Simulation summary

DFT-r2SCAN run on cubic Ti2AgS4 (space group Fd-3m) finished: maximum on-site magnetic moment = 0.39 Bohr magnetons, volume magnetization μ0M = 0.08 T, magnitude of the spin polarisation P at the Fermi energy = 71 %, E(lowest non-FM order) − E(FM) = 13 meV per magnetic atom
r2SCAN+rVV10 run on monoclinic Mn3RbO6 (space group C2/c) (remark: the magnetic order is undecided) finished: maximum on-site magnetic moment = 3.14 Bohr magnetons, volume magnetization μ0M = 0.16 T, E(lowest non-FM order) − E(FM) = -41 meV per magnetic atom
DFT-r2SCAN run on KMn2P2 (space group Pnma) finished: maximum on-site magnetic moment = 3.75 Bohr magnetons, volume magnetization μ0M = 0.00 T, magnitude of the spin polarisation P at the Fermi energy = 0.0 %, E(lowest non-FM order) − E(FM) = -111 meV per magnetic atom
DFT-r2SCAN run on monoclinic Fe4Ag2Se2S5 (space group C2) finished: maximum on-site magnetic moment = 3.36 Bohr magnetons, volume magnetization μ0M = 0.00 T, E(lowest non-FM order) − E(FM) = -506 meV per magnetic atom
r2SCAN+rVV10 run on tetragonal Cu2GdSi2 (space group I4/mmm) finished: maximum on-site magnetic moment = 7.08 Bohr magnetons, volume magnetization μ0M = 0.00 T, magnitude of the spin polarisation P at the Fermi energy = 0.0 %, E(lowest non-FM order) − E(FM) = -6 meV per magnetic atom [experimental value: ordered moment = 7.2 μB (for Gd, give or take 0.4, at 2 K)]
r2SCAN+U run on rhombohedral FeZnO3 (space group R3) finished: maximum on-site magnetic moment = 3.78 Bohr magnetons, volume magnetization μ0M = 0.95 T, E(lowest non-FM order) − E(FM) = 9 meV per magnetic atom
DFT-r2SCAN run on orthorhombic In4PtCe (space group Cmcm) finished: maximum on-site magnetic moment = 1.06 Bohr magnetons, volume magnetization μ0M = 0.00 T, magnitude of the spin polarisation P at the Fermi energy = 0.0 %, E(lowest non-FM order) − E(FM) = -19 meV per magnetic atom
r2SCAN+U run on cubic Mo2TlF7 (space group Fm-3m) finished: maximum on-site magnetic moment = 1.76 Bohr magnetons, volume magnetization μ0M = 0.00 T, E(lowest non-FM order) − E(FM) = -87 meV per magnetic atom
r2SCAN+rVV10 run on Li2MnO2 (space group C2) finished: maximum on-site magnetic moment = 3.61 Bohr magnetons, volume magnetization μ0M = 0.00 T, E(lowest non-FM order) − E(FM) = -87 meV per magnetic atom
DFT-r2SCAN run on tetragonal CrNa4H5 (space group P4/nmm) finished: maximum on-site magnetic moment = 2.73 Bohr magnetons, volume magnetization μ0M = 0.00 T, magnitude of the spin polarisation P at the Fermi energy = 0.0 %, E(lowest non-FM order) − E(FM) = -694 meV per magnetic atom
r2SCAN+rVV10 run on orthorhombic Ru2BaO6 (space group F222) finished: maximum on-site magnetic moment = 0.85 Bohr magnetons, volume magnetization μ0M = 0.00 T, E(lowest non-FM order) − E(FM) = -221 meV per magnetic atom
DFT-r2SCAN run on monoclinic TaRuNa2O6 (space group P2_1/c) finished: maximum on-site magnetic moment = 1.35 Bohr magnetons, E(lowest non-FM order) − E(FM) = -173.9 meV per magnetic atom
DFT-PBE run on cubic IrCeSi (space group P2_13) finished: maximum on-site magnetic moment = 0.67 Bohr magnetons, volume magnetization μ0M = 0.13 T, magnitude of the spin polarisation P at the Fermi energy = 84 %, E(lowest non-FM order) − E(FM) = 11 meV per magnetic atom
DFT-r2SCAN run on tetragonal GdB4 (gadolinium tetraboride) (space group P4/mbm) finished: maximum on-site magnetic moment = 6.99 Bohr magnetons, volume magnetization μ0M = 0.00 T, magnitude of the spin polarisation P at the Fermi energy = 0.0 %, E(lowest non-FM order) − E(FM) = -20 meV per magnetic atom [experimental value: ordered moment = 7.14 μB (for Gd, give or take 0.17, at 2.2 K, by spherical neutron polarimetry, on a single crystal)]
HSE06+D3 run on type-a potassium copper fluoride finished: maximum on-site magnetic moment = 0.81 Bohr magnetons, volume magnetization μ0M = 0.00 T, E(lowest non-FM order) − E(FM) = -27 meV per magnetic atom [experimental value: ordered moment = 0.49 μB (for Cu, neutron diffraction)]
DFT-PBE run on rhombohedral CrBS3 (space group R-3) finished: maximum on-site magnetic moment = 2.41 Bohr magnetons, volume magnetization μ0M = 0.00 T, E(lowest non-FM order) − E(FM) = -219 meV per magnetic atom
DFT-r2SCAN run on YFe3NiB (space group P6/mmm) finished: maximum on-site magnetic moment = 2.51 Bohr magnetons, volume magnetization μ0M = 0.00 T, magnitude of the spin polarisation P at the Fermi energy = 0.0 %, E(lowest non-FM order) − E(FM) = -11 meV per magnetic atom
DFT-r2SCAN run on tetragonal Sn3RhRu5Mg3 (space group I-4m2) (remark: the magnetic order is undecided) finished: maximum on-site magnetic moment = 0.19 Bohr magnetons, volume magnetization μ0M = 0.05 T, magnitude of the spin polarisation P at the Fermi energy = 26 %, E(lowest non-FM order) − E(FM) = 1 meV per magnetic atom
DFT-r2SCAN run on Heusler SnPd2Gd finished: maximum on-site magnetic moment = 7.06 Bohr magnetons, volume magnetization μ0M = 0.00 T, magnitude of the spin polarisation P at the Fermi energy = 0.0 %, E(lowest non-FM order) − E(FM) = -5 meV per magnetic atom
DFT-PBE run on trigonal FeMnGd4Cl2 (space group P3m1) finished: maximum on-site magnetic moment = 7.43 Bohr magnetons, volume magnetization μ0M = 0.08 T, magnitude of the spin polarisation P at the Fermi energy = 9 %, E(lowest non-FM order) − E(FM) = -6.7 meV per magnetic atom
DFT-r2SCAN run on tetragonal Co4CeB4 (space group P4_2/nmc) finished: maximum on-site magnetic moment = 0.81 Bohr magnetons, volume magnetization μ0M = 0.00 T, magnitude of the spin polarisation P at the Fermi energy = 0.0 %, E(lowest non-FM order) − E(FM) = -12 meV per magnetic atom
DFT-r2SCAN run on tetragonal GaFe2GeN4 (space group I-4) finished: maximum on-site magnetic moment = 3.44 Bohr magnetons, volume magnetization μ0M = 0.11 T, magnitude of the spin polarisation P at the Fermi energy = 18 %, E(lowest non-FM order) − E(FM) = -246.9 meV per magnetic atom
DFT-r2SCAN run on FeRh4Al3 (space group I4/mmm) finished: maximum on-site magnetic moment = 3.41 Bohr magnetons, volume magnetization μ0M = 0.00 T, magnitude of the spin polarisation P at the Fermi energy = 0.0 %, E(lowest non-FM order) − E(FM) = -32.3 meV per magnetic atom
DFT-r2SCAN run on tetragonal In2Os8P (space group P4/mmm) finished: maximum on-site magnetic moment = 1.03 Bohr magnetons, volume magnetization μ0M = 0.00 T, magnitude of the spin polarisation P at the Fermi energy = 0.0 %, E(lowest non-FM order) − E(FM) = -10 meV per magnetic atom